r2SCAN+SOC run on intermetallic AuIn₂ (Fm3̄m, #225) finished: calculated bandgap = 0.0 eV [experiment: band gap = 0 eV (a metal, no gap)]
r²SCAN run on scandium niobium silicide Sc₂NbSi₂ (P4/mbm, #127), zirconium at the scandium position, sublattice concentration 1/12 finished: substitution energy = -0.5 eV
r²SCAN run on Fr2CdSe2 (Ibam), Ga substituting for Cd, 1 in 6 finished: substitution energy = 1.1 eV
r²SCAN run on V₄O₂H₇F (P1, #1) (remark: doubtful: the cell and its end members may not have kept one structure) finished: alloy formation enthalpy from the C2/c parent compounds V₂OF₄ and V₂OH₄ = 46.68 meV/atom
HSE run on iridium bismuth oxide IrBi₃O₇ (Cmcm, #63) finished: density of states within about 0.4 eV of the Fermi energy = 0.266 states/eV per atom
SOGGA run on intermetallic MnGaAl₂(100) surface (I4/mmm, #139), 5.6 Å thick finished: electron work function = 4.6 eV
SevenNet-l3i5 (machine-learned potential) run on uranium platinum carbide U₂PtC₂ (I4/mmm, #139), neutral vacancy on the uranium sublattice, 25-atom supercell, referenced to the pure elements finished: ΔE_f = 3.0 eV
MACE-MPA-0 (machine-learned potential) run on ordered Mg₀.₅Cd₀.₅Te (P1, #1), gallium at the cadmium position (site 1 of 2), sublattice concentration 1/8 finished: substitution energy = 0.8 eV
r²SCAN run on alpha-MoB₂, copper at the molybdenum position, 12.5% Cu-doped finished: density of states within about 0.4 eV of the Fermi energy = 0.429 states/eV per atom
BEEF-vdW run on intermetallic BaIr(112̄0) surface (P6₃/mmc, #194), 5.3 Å thick (remark: doubtful: it includes the strain energy of another functional's geometry) finished: E_surf = 0.5 J m-2
HSE run on intermetallic Ir₈Rh(100) surface (I4/mmm, #139), 16.2 Å thick finished: electron work function = 4.8 eV
PBE0-1/3 run on ordered InP₀.₄As₀.₆ (Cm, #8), neutral vacancy on the indium sublattice (site 5 of 5), supercell of 30 atoms (remark: doubtful) finished: calculated max. energy gap near E_F = 1.228 eV, calculated energy of the lowest unoccupied state relative to the highest occupied state = 1.228 eV, total spin magnetic moment of the cell = 3 μB [experiment: InP0.4As0.6 (alloy, F-43m): band gap = 0.79 eV (film, 77 K, photoluminescence)]
PET-MAD-S 1.6 (machine-learned potential) run on yttrium palladium silicide YPd₂Si (P6₃/mmc, #194) finished: G_VRH = 53.33 GPa, Young's modulus E in the Hill approximation = 140.9 GPa, elastic modulus C11 = 217.9 GPa, elastic modulus C12 = 118.0 GPa, elastic modulus C13 = 83.34 GPa, elastic modulus C33 = 187.2 GPa
r2SCAN+SOC run on palladium arsenide Pd₄As (P4̄2₁c, #114), (001)-oriented surface, 5.7 Å thick finished: density of states within about 0.2 eV of the Fermi energy = 0.548 states/eV per atom
r2SCAN+SOC run on ZnAl5S8 (F-43m), Cl substituting for S (next to 3 Al and 1 Zn), 1 in 32 (remark: doubtful) finished: density of states within about 0.4 eV of the Fermi energy = 0.155 states/eV per atom
GGA-PBEsol run on titanium indium nitride Ti₅In₂N₃ (R3̄m, #166) finished: density of states within about 0.4 eV of the Fermi energy = 0.517 states/eV per atom
r²SCAN run on barium hafnium zirconium oxide Ba₆HfZr₃O₁₄ (Amm2, #38) finished: theoretical density = 6.487 g cm⁻³, average distance from each atom to its closest neighbor = 2.257 Å, cell parameter a = 5.930 Å, unit cell dimension b = 5.930 Å, lattice constant c = 21.84 Å, average distance d_avg from Hf to the 6 nearest atoms = 2.085 Å
r²SCAN run on ordered Sn₀.₁₂₅Ge₀.₁₂₅Si₀.₇₅ (P3m1, #156), gallium at the germanium position, sublattice concentration 1/4 finished: cell parameter a = 3.933 Å, lattice constant c = 13.16 Å, average of the 4 shortest interatomic distances from the doping site = 2.398 Å, change in cell volume per atom = -0.135 %
GGA-PBEsol run on intermetallic MgRh₂ (Fd3̄m, #227) finished: density of states within about 0.4 eV of the Fermi energy = 1.071 states/eV per atom, G_VRH = 65.33 GPa, Young's modulus E in the Hill approximation = 173.6 GPa, elastic modulus C11 = 228.9 GPa, elastic modulus C12 = 138.5 GPa, elastic modulus C44 = 83.64 GPa
HSE run on FrLuS2 (P63/mmc), (11-20) surface, 6.0 Å film finished: E_surf = 0.5 J m-2
HSE run on intermetallic CaMgAl₄ (F4̄3m, #216) finished: B_0 = 60 GPa
HSE run on Cu3PS4 (Pmn21), Sb substituting for S (site 2 of 3), 6.25% Sb finished: calculated max. energy gap near E_F = 1.126 eV, calculated energy of the lowest unoccupied state relative to the highest occupied state = 0.000 eV
r²SCAN run on Cs2HOCl, (010) film, about 9 Å thick (on the ordered crystal's own axes), with Tl for the outermost Cs finished: electron affinity = 0.9 eV
PBEsol+SOC run on plutonium boride PuB₁₂ (Fm3̄m, #225), (001)-oriented surface, 11.1 Å thick finished: electron work function = 5.2 eV